| crystal | space group | case | functional | remark | result | experimental value |
|---|---|---|---|---|---|---|
| V9Co4NiSi8 | Immm | - | PBE | - | highest spin moment of any atom 0.000 μ_B | - |
| intermetallic TaCu₂ | Fd3̄m | - | PBEsol | doubtful: it includes the strain energy of another functional's geometry | enthalpy of formation 0.15 eV atom⁻¹ | - |
| molybdenum tungsten selenide (MoW₂Se₆) | - | 2D sheet | Stillinger-Weber (force field) | - | average in-plane Young's modulus of the sheet 117.8 N/m | - |
| Si₆CGe₅ | P3m1 | - | PW91 | - | N(E) within ~0.4 eV of E_F 0.079 states/eV per atom | - |
| CsCl-type ZnY | - | - | PBEsol | doubtful | average Fermi velocity 2.862 10⁵ m/s | - |
| ordered CuS₀.₅Se₀.₅ | P3m1 | - | PET-MAD-S 1.6 (machine-learned potential) | - | VRH shear modulus G 18.80 GPa; Young's modulus (Voigt–Reuss–Hill average) 52.54 GPa; elastic tensor component C11 104.8 GPa; elastic tensor component C12 71.15 GPa; elastic tensor component C13 72.69 GPa; elastic tensor component C33 130.8 GPa | - |
| zinc tin oxide (ZnSnO₃) | C2/m | -1% uniaxial strain parallel to [010] | PBE | - | calculated bandgap 0.73 eV | ZnSnO3 (phase not stated): band gap = 3.5 eV (1e+20 carriers per cm³) |
| Ta2Re2S5Se3 | Pm | - | PBE+D3(BJ) | - | electron effective mass m* 0.65 m_0 | - |
| ilmenite NiTiO3 | R-3 | +2.4% biaxial strain in the (0001) plane | PBE | - | highest spin moment of any atom 1.534 μ_B; energy difference ΔE with respect to the unstrained lattice 12.80 meV per atom; mean in-plane normal stress in the tension-positive convention 8.431 GPa | unstrained NiTiO3 (R-3): ordered moment = 2.25 μB (for Ni) |
| ordered Ga₀.₄Al₀.₆P₀.₂As₀.₈ | I4̄m2 | - | PBEsol | - | cell volume per atom 22.3 Å3/atom | - |
| Zn₆S₅Se | P4̄m2 | under uniaxial strain of +4.5% in the [110] direction, other dimensions fixed | Stillinger-Weber (force field) | - | energy difference ΔE with respect to the unstrained lattice 13.07 meV per atom; uniaxial normal stress (compression negative) 4.569 GPa | - |
| PbYPS | P4/mmm | - | RPBE | - | enthalpy of formation -1.06 eV atom⁻¹ | - |
| lead manganese zinc oxide (Pb₂MnZnO₄) | P4/mmm | - | PBE | not the ground state | highest spin moment of any atom 3.466 μ_B | - |
| ordered Mg₀.₄Cd₀.₂Hg₀.₄S | I4̄m2 | - | B3LYP | - | calculated bandgap 2.32 eV | - |
| scandium aluminum oxide (ScAlO₃) | C2/m | under biaxial strain of +3% in the (001) plane | PBEsol | - | longest Sc bond length in the first coordination shell 2.229 Å; strain component in the direction normal to (001) -1.644 % | - |
| cesium potassium manganese fluoride (CsKMnF₄) | I4mm | - | PBEsol+U | - | directionally averaged hole effective mass (harmonic mean) 1.125 m_0; highest spin moment of any atom 4.657 μ_B | - |
| Li3Te4TaO12 | P1 | -2.25% biaxial strain in the (001) plane, other dimensions held | PBE | - | calculated lowest direct band-gap energy E_dir 3.083 eV | - |
| BaCaHf2O6 | P4/mmm | - | PBE | doubtful | directionally averaged hole effective mass (harmonic mean) 1.250 m_0 | - |
| hcp Ti | - | - | MS2 | - | cell volume per atom 17.2 Å3/atom | volume = 17.66 Å³/atom (diffraction) |
| lanthanum manganese aluminum oxide (La₂MnAlO₆) | P4/mmm | - | PBE | - | magnetization M 0.33 μ_B/atom | - |
| W4BSe | I-4m2 | - | PBE | - | enthalpy of formation 0.81 eV atom⁻¹ | - |
| indium aluminum phosphide (InAl₂P₃) | Pmm2 | under biaxial strain of -2.4% in the (010) plane | PBE | doubtful | low-frequency dielectric constant 11.4 | - |
| cesium yttrium bromide (Cs₃YBr₆) | Fm3̄m | P = 1.5 GPa | LDA | - | electron effective mass m* 0.34 m_0 | - |
| ScGe₂SbS₅ | - | 2D sheet, in-plane strain: +1%, biaxial | HSE06 | doubtful | VBM depth below vacuum 6.70 eV | - |